r2SCAN+D3(BJ) gives Al2TeSe in P-6m2 a volume of 28.0 Å³ per atom.

DFT (r2SCAN) gives SrCrO2 in P4/mmm, tetragonal a volume of 13.6 Å³ per atom.

SCAN+rVV10 gives La2TiN2Te2 in I4/mmm, tetragonal a volume of 21.3 Å³ per atom.

DFT-PBEsol predicts that Ga2Al10AsP7Sb4 in Cm has a volume of 23.3 Å³ per atom.

DFT (r2SCAN) predicts that tetragonal silver gallium sulfide has a volume of 21.5 Å³ per atom. As measured, it has a volume of 21.15 Å³/atom (diffraction).

DFT (r2SCAN) gives wolframite-type nickel molybdate in P2/c, monoclinic (-1% biaxial strain in the (001) plane) a volume of 10.4 Å³ per atom.

PET-OMat-S (machine-learned potential) gives Rh4NiFe5 in P3m1, trigonal a volume of 12.4 Å³ per atom.

DFT-PBEsol gives Ge2STe in I-42d, tetragonal a volume of 23.8 Å³ per atom.

r2SCAN+rVV10+SOC gives PbGeBr4 in C2, monoclinic a volume of 32.7 Å³ per atom.

DFT-PBEsol predicts that CuGaOSe in P3m1, trigonal (at 10 GPa) has a volume of 15.0 Å³ per atom.

hybrid DFT (HSE06) gives BaSeP2O8 in C2/m, monoclinic a volume of 14.0 Å³ per atom.

rVV10 predicts that C8H6Se2 in P21/c (at 2 GPa) has a volume of 10.8 Å³ per atom.

DFT-PBEsol predicts that Ti3Ni in Pm-3n, cubic has a volume of 14.5 Å³ per atom.

hybrid DFT (HSE06) gives YRu12B6 in R-3m, rhombohedral a volume of 12.1 Å³ per atom.

rev-vdW-DF2 predicts that tin monosulfide in P4/nmm, tetragonal (started as Cmce) has a volume of 25.4 Å³ per atom. As measured, SnS (Pnma) has a volume of 24.54 Å³/atom (diffraction).

rev-vdW-DF2 predicts that Sb2STe2 in Cm, monoclinic (at 6 GPa) has a volume of 25.7 Å³ per atom.